DFT results

Task: estimate the r²SCAN+rVV10 shifted to the HSE06 gap result for (NH<sub>4</sub>)<sub>2</sub>TiF<sub>6</sub> (P-3m1).
Answer: refractive index at long wavelengths 1.55, electronic permittivity 2.39, refractive index at 589 nm 1.56, birefringence at long wavelengths 0.023, birefringence at 589 nm 0.024 and Abbe number 58

Task: estimate the r²SCAN+U+rVV10 shifted to the HSE06 gap result for Bi2FeF8 (C2/m).
Answer: refractive index at long wavelengths 1.87, electronic permittivity 3.49, refractive index at 589 nm 1.90, birefringence at long wavelengths 0.014, birefringence at 589 nm 0.013 and Abbe number 38

Task: estimate the r²SCAN shifted to the HSE06 gap result for 15R-SiC.
Answer: refractive index at long wavelengths 2.50, electronic permittivity 6.24, refractive index at 589 nm 2.57, birefringence at long wavelengths 0.037, birefringence at 589 nm 0.045 and Abbe number 31
Measurements on it find a refractive index of 2.69 (15R, at 589.5 nm, along c, 300 K) and an electronic permittivity of 6.52 (15R, in the basal plane, 300 K). Measurements on SiC (15-layer polytype, R3m) find a size of the birefringence of 0.0474 (doped, at 584 nm, interference fringes in a prism).

Q: What does r²SCAN+rVV10 shifted to the HSE06 gap give for chalcopyrite LiInTe<sub>2</sub>?
A: The refractive index at long wavelengths is 2.56, the electronic permittivity is 6.56, the refractive index at 589 nm is 2.89, the birefringence at long wavelengths is 0.006, the birefringence at 589 nm is 0.029 and the onset of direct absorption at 1 per μm is 2.39 eV.